DFT results

r2SCAN+rVV10 run on Se8Sn3Ta (space group P-3m1, no. 164) (remark: doubtful: it includes the strain energy of another functional's geometry) finished: ΔHf = -0.5 eV atom⁻¹
r2SCAN+SOC run on Pt4Se7Te (space group P3m1, no. 156) finished: D(E) averaged from about 0.4 eV below to about 0.4 eV above EF = 0.268 states/eV per atom
r2SCAN run on CdPb2S4Sn (space group P4mm, no. 99), (001)-plane biaxial strain: +0.5% finished: unit-cell edge length a = 4.154 Å, cell parameter along the c axis = 11.63 Å, ρ = 6.401 g cm⁻³, average nearest-neighbor distance = 2.728 Å, shortest S–neighbor distance in the first coordination shell = 2.596 Å, distance from sulfur to the furthest atom in its first coordination sphere = 3.272 Å
r2SCAN run on In6GaAsP2Sb4 (space group Cm) finished: ΔHf = -0.3 eV atom⁻¹
r2SCAN run on MgRu4Ti3 (space group R-3m, no. 166), (0001)-plane biaxial strain: +2% finished: average volume per atom = 15 Å^3/atom
HSE06+D3 run on Xe (space group Fm-3m, no. 225) finished: theoretical min. direct gap = 7.383 eV; vs measured: Xe (solid, Fm-3m): band gap = 9.28 eV (exciton absorption spectrum)
r2SCAN+rVV10 run on MoSiZr (space group I4/mmm, no. 139) finished: average volume per atom = 17 Å^3/atom
r2SCAN run on KRb3I4 (space group Cmmm) (remark: without LO-TO splitting) finished: ω_max(Γ) = 104 cm^-1
r2SCAN run on Cu4IrNi3 (space group Cmm2, no. 35) finished: average volume per atom = 12 Å^3/atom
HSE06 run on CaZrN2 (space group P4/nmm) finished: theoretical min. direct gap = 2.564 eV
r2SCAN+rVV10 run on C22H10Cl4N2 (space group P-1, no. 2) finished: average volume per atom = 12 Å^3/atom; vs measured: volume = 12.57 Å³/atom (174 K, diffraction)
PBEsol run on AsBiGa2Sn4 (space group C2, no. 5) finished: unit-cell edge length a = 8.872 Å, length of lattice vector b = 12.64 Å, cell parameter along the c axis = 6.277 Å, ρ = 5.987 g cm⁻³, average nearest-neighbor distance = 2.679 Å
r2SCAN run on Ir3O8Ru (space group Immm, no. 71), uniaxial [100] strain of +2% finished: average volume per atom = 11 Å^3/atom
AM05 run on CuHf4Mn (space group P4/mmm, no. 123) finished: D(E) averaged from about 0.2 eV below to about 0.2 eV above EF = 1.282 states/eV per atom, DOS spin polarization near EF = -20.61 %, largest local spin magnetic moment μ_spin = 0.390 Bohr magnetons
GAM run on Co2Ni3Pd3 (space group Pmmm, no. 47) finished: average volume per atom = 13 Å^3/atom
N12 run on Se2Sn2TiZr (space group P4mm, no. 99), P = 4 GPa finished: average volume per atom = 20 Å^3/atom